## La5Pb3 [P63/mcm]
PBE results
V/N: 35.5 Å³/atom

## NdGa [Cmcm], -1% biaxial strain in the (010) plane
PBE results
density of states within about 0.2 eV of the Fermi energy: 2.440 states/eV per atom
average Fermi velocity: 1.183 10⁵ m/s
spin polarisation near the Fermi level: 53.00 %
maximum local spin moment: 3.167 Bohr magnetons
strain energy per atom: 1.489 meV/atom
mean in-plane stress (negative in compression): -0.816 GPa

## rutile-type CrO2
PBEsol results
crystallographic density Dx: 4.998 g cm⁻³
average nearest-neighbor distance: 1.884 Å
unit-cell parameter a: 4.394 Å
cell parameter along the c axis: 2.890 Å
⟨d⟩ from the Cr site to its 6 NNs: 1.890 Å
measured: density = 4.9 g/cm³, a = 4.421 Å (rutile)

## ScPb2TaO6 [Amm2], -0.5% uniaxial strain along [001]
PBEsol results
V/N: 13.6 Å³/atom

## kyawthuite (BiSbO4) [C2/c], +2% biaxial strain in the (001) plane, other dimensions held
PBEsol results
average nearest-neighbor distance: 2.034 Å
shortest Bi–X distance (X in the first shell): 2.175 Å
distance from Bi to its farthest first-shell neighbor: 2.328 Å

## TiSn3S8 [R-3m], -1% uniaxial strain along [1-100]
HSE06 results
calculated band gap: 1.36 eV

## PtPdNi2Ge4 [Pm], -1% biaxial strain in the (001) plane
PBEsol results
distance from Ni to its farthest first-shell neighbor: 2.471 Å
out-of-plane strain ε⊥ for the (001) orientation: 1.120 %

## Au4InSb [F-43m], at 2 GPa
PBEsol results
V/N: 19.8 Å³/atom

## Ca2TiNbO6 [P4/mmm], on the lattice of Sr2TiNbO6
rVV10 results
density of states within about 0.2 eV of the Fermi energy: 0.214 states/eV per atom

## MgCd2SnO4 [Amm2], -2% uniaxial strain along [010]
LAK results
directionally averaged hole effective mass (harmonic mean): 0.627 m0

## double perovskite Ba2ScTaO6 [Fm-3m]
PBE results
calculated minimum direct band gap: 3.022 eV
measured: band gap = 4.66 eV (powder, diffuse reflectance)

## AgCuIn [Cm], +1% biaxial strain in the (001) plane
PBEsol results
density of states within about 0.4 eV of the Fermi energy: 0.235 states/eV per atom
strain energy per atom: 0.783 meV/atom
mean in-plane stress (negative in compression): 0.677 GPa

## Sb3InO4S2 [Amm2], at 8 GPa
PBEsol results
V/N: 14.5 Å³/atom

## CrPd3Co2O6 [C2/m]
PBEsol results
shortest Cr–X distance (X in the first shell): 1.936 Å
distance from Cr to its farthest first-shell neighbor: 1.937 Å

## tetragonal CaTiO3 [I4/mcm], -1.2% biaxial strain in the (001) plane
rigid-ion Morse (force field) results
strain energy per atom: 2.951 meV/atom
mean in-plane stress (negative in compression): -3.545 GPa

## MoReS2Te2 [P3m1]
PBE+D3(BJ) results
V/N: 20.0 Å³/atom

## Fe6AgGe4 [R-3m]
PBE results
V/N: 13.3 Å³/atom

## GaFe3O6 [R3]
PBE results
remark: doubtful
electron effective mass m*: 2.98 m0

## VTaNbC3 [I4mm]
SevenNet-l3i5 (machine-learned potential) results
incompressibility: 339 GPa

## LiMg2 [P63/mmc], +2% uniaxial strain along [0001]
PET-OMat-S (machine-learned potential) results
V/N: 21.9 Å³/atom

## HfFe3 [R-3m]
LDA results
density of states within about 0.4 eV of the Fermi energy: 1.355 states/eV per atom
spin polarisation near the Fermi level: -56.79 %
maximum local spin moment: 1.993 Bohr magnetons

## HfZrW2Mo2 [Imm2]
PBEsol results
unit-cell parameter a: 5.305 Å
b: 5.354 Å
cell parameter along the c axis: 7.535 Å
crystallographic density Dx: 12.87 g cm⁻³
average nearest-neighbor distance: 2.811 Å
shortest Zr–X distance (X in the first shell): 3.117 Å

## CoNiSi2 [Pmc21]
PBEsol results
ΔEf: -0.62 eV atom⁻¹

## CoPtAgAl [F-43m]
AM05 results
ΔEf: -0.19 eV atom⁻¹

## beta-Co
PBEsol results
elastic Debye temperature θD: 537.4 K
measured: Debye temperature = 410 K (cubic)

## In2BiF [P4/nmm], -2.4% biaxial strain in the (001) plane, other dimensions held
r2SCAN+rVV10 results
density of states within about 0.2 eV of the Fermi energy: 0.249 states/eV per atom

## In2Ga3AlN6 [P3m1], +1.6% biaxial strain in the (11-20) plane
GFN1-xTB (tight binding) results
V/N: 14.5 Å³/atom

## VMo4Si10 [I4/mmm], -1.6% uniaxial strain along [001]
PBEsol results
density of states within about 0.4 eV of the Fermi energy: 0.206 states/eV per atom
strain energy per atom: 5.181 meV/atom
uniaxial tensile stress (negative in compression): -7.861 GPa

## Sc2InGaS6 [Cm], -2% biaxial strain in the (001) plane
PBEsol results
V/N: 20.6 Å³/atom

## Mn2FePtNi12 [Pmmm], +2% biaxial strain in the (010) plane
PBEsol results
V/N: 11.2 Å³/atom

## RbAlO2 [Pna21], -2% biaxial strain in the (001) plane
SevenNet-l3i5+D3(BJ) (machine-learned potential) results
remark: doubtful
strain energy per atom: 5.867 meV/atom
mean in-plane stress (negative in compression): -2.312 GPa

## ordered Ge0.125Si0.875 [R3], -3% biaxial strain in the (0001) plane
PBEsol results
V/N: 17.6 Å³/atom